Calculated properties

Compound  Space group  Case  experiment  Theory  Remark  Result
PbSnSTe  Cm  -  -  DFT (LDA)  -  hole conductivity effective mass (directional harmonic mean) 0.176 m_e
monoclinic RhAsP  P21/c, monoclinic  -  -  TPSS  -  hole conductivity effective mass (directional harmonic mean) 0.242 m_e; median photon energy hν for optical transitions 2.947 eV
triclinic Zn4SnGe3N8  P1, triclinic  -  -  DFT (PBEsol)  -  hole conductivity effective mass (directional harmonic mean) 0.421 m_e; enthalpy of mixing ΔH_mix from the Pna21 end members ZnGeN2 and ZnSnN2 10.49 meV/atom
rhombohedral NaSr3PbB3N6  R-3m, rhombohedral  -  -  DFT (PBEsol)  -  hole conductivity effective mass (directional harmonic mean) 0.741 m_e; Voigt–Reuss–Hill shear modulus 42.15 GPa; isotropic Young's modulus in the Voigt–Reuss–Hill (VRH) scheme 107.5 GPa; highest phonon frequency at q = 0 for the cell used in the calculation 1672 cm^-1; Hill-averaged Poisson ratio 0.275; polycrystalline P-wave velocity 5.317 km s⁻¹
triclinic Al7P4SbAs2  P1, triclinic  -  -  DFT (r2SCAN)  -  hole conductivity effective mass (directional harmonic mean) 0.339 m_e; Voigt–Reuss–Hill shear modulus 46.73 GPa; isotropic Young's modulus in the Voigt–Reuss–Hill (VRH) scheme 117.4 GPa; enthalpy of mixing ΔH_mix from the R3 end members Al7P4Sb3 and Al7P4As3 6.031 meV/atom; Hill-averaged Poisson ratio 0.257; empirical-model Hv 7.056 GPa
hexagonal YHBrI  P63mc, hexagonal  -  -  rVV10  -  hole conductivity effective mass (directional harmonic mean) 0.962 m_e; Voigt–Reuss–Hill shear modulus 17.06 GPa; isotropic Young's modulus in the Voigt–Reuss–Hill (VRH) scheme 43.04 GPa; stiffness matrix element C11 88.55 GPa; stiffness matrix element C12 23.91 GPa
Ga5P4Sb  Cm  -  -  DFT (PBEsol)  doubtful: two programs disagree under PBEsol  hole conductivity effective mass (directional harmonic mean) 0.173 m_e
orthorhombic Ba2Y2Te3SeH2  Fmmm, orthorhombic  -  -  DFT (PBEsol)  -  hole conductivity effective mass (directional harmonic mean) 0.280 m_e; enthalpy of mixing ΔH_mix from the P4/mmm end members BaYSe2H and BaYTe2H 9.888 meV/atom
monoclinic PbMgAsO4Cl  C2/c, monoclinic  -  -  DFT (r2SCAN)  doubtful  hole conductivity effective mass (directional harmonic mean) 2.497 m_e
monoclinic ZrPtSSe3  Pm, monoclinic  two-dimensional crystal, 2-layer  -  rVV10  -  hole conductivity effective mass (directional harmonic mean) 0.658 m_e
rhombohedral Cu2SnCl6  R-3, rhombohedral  -  -  vdW-DF-cx  doubtful  hole conductivity effective mass (directional harmonic mean) 3.954 m_e
monoclinic Ba2OHI  C2/m, monoclinic  -  -  OFR2  -  hole conductivity effective mass (directional harmonic mean) 2.392 m_e
monoclinic magnesium metasilicate  Cm, monoclinic  -  -  DFT (PBEsol)  doubtful  hole conductivity effective mass (directional harmonic mean) 1.573 m_e
LiYI4  P2/m  -  -  r²SCAN+D3(BJ)  doubtful  hole conductivity effective mass (directional harmonic mean) 0.927 m_e
orthorhombic Ca2SnS3O  Pmc21, orthorhombic  -  -  DFT (PBEsol)  -  hole conductivity effective mass (directional harmonic mean) 0.619 m_e
LaAgW2O8  I-4  -  -  DFT (LDA)  doubtful  hole conductivity effective mass (directional harmonic mean) 6.022 m_e
monoclinic Cu2HfS3  C2/m, monoclinic  -  -  SOGGA  doubtful  hole conductivity effective mass (directional harmonic mean) 1.001 m_e
monoclinic SrPb2O2Cl2  C2/m, monoclinic  -  -  TASK  -  hole conductivity effective mass (directional harmonic mean) 2.864 m_e
TeSePtS6  Cm  -  -  rev-vdW-DF2  doubtful: it relaxed to a cell whose proportions differ from the given one's by over 8%  hole conductivity effective mass (directional harmonic mean) 0.738 m_e; enthalpy of mixing ΔH_mix from the C2/m end members Te2PtS6 and Se2PtS6 7.279 meV/atom
Pt2I3Br2Cl  P1  -  -  DFT (PBEsol)  doubtful: the gap is so narrow that the bands may be inverted  hole conductivity effective mass (directional harmonic mean) 1.995 m_e
monoclinic Ge2SnF8  C2/m, monoclinic  two-dimensional crystal, 2-layer  -  r²SCAN+rVV10  doubtful  hole conductivity effective mass (directional harmonic mean) 2.588 m_e
trigonal SrAs2S6  P-31m, trigonal  -  -  rVV10  doubtful: the gap is so narrow that the bands may be inverted  hole conductivity effective mass (directional harmonic mean) 1.613 m_e
orthorhombic Sr3PSb  Pmmn, orthorhombic  -  -  hybrid DFT (HSE06)  -  hole conductivity effective mass (directional harmonic mean) 0.802 m_e
double perovskite Ca2CoTeO6  -  -  ordered moment 2.37 μB (for Co, at 2.2 K, by neutron diffraction, on a powder)  r²SCAN+rVV10  -  hole conductivity effective mass (directional harmonic mean) 4.191 m_e; largest single-site spin moment (m_max) 2.626 μ_B
tetragonal MgCuAgI4  I-4, tetragonal  -  -  PBEsol+D3(BJ)  -  hole conductivity effective mass (directional harmonic mean) 0.614 m_e; Voigt–Reuss–Hill shear modulus 7.96 GPa; isotropic Young's modulus in the Voigt–Reuss–Hill (VRH) scheme 21.78 GPa; highest phonon frequency at q = 0 for the cell used in the calculation 273.2 cm^-1; enthalpy of mixing ΔH_mix from the I-42m end members MgCu2I4 and MgAg2I4 -1.637 meV/atom; Hill-averaged Poisson ratio 0.367
SrZn2Sb2O8  P-3  -  -  hybrid DFT (HSE06)  doubtful  hole conductivity effective mass (directional harmonic mean) 5.426 m_e
rhombohedral InAl3As3Sb  R3m, rhombohedral  -  -  DFT (r2SCAN)  -  hole conductivity effective mass (directional harmonic mean) 0.229 m_e
Cs2LiFeCl6  Fm-3m  -  -  r²SCAN+rVV10  not the ground state; doubtful  hole conductivity effective mass (directional harmonic mean) 1.245 m_e
Si2SeS  P1  -  -  hybrid DFT (HSE06)  -  hole conductivity effective mass (directional harmonic mean) 0.524 m_e
rhombohedral CdGaAsS  R3m, rhombohedral  -  -  DFT (LDA)  -  hole conductivity effective mass (directional harmonic mean) 0.063 m_e
monoclinic SrCuTaS4  P21/m, monoclinic  -  -  r²SCAN+D3(BJ)-ATM+SOC  doubtful  hole conductivity effective mass (directional harmonic mean) 2.441 m_e
monoclinic Zn2Y3InGe2N8  C2, monoclinic  -  -  DFT (PBEsol)  -  hole conductivity effective mass (directional harmonic mean) 2.646 m_e; median photon energy hν for optical transitions 5.446 eV; enthalpy of mixing ΔH_mix from the I-42m end members ZnY2GeN4 and ZnIn2GeN4 -3.595 meV/atom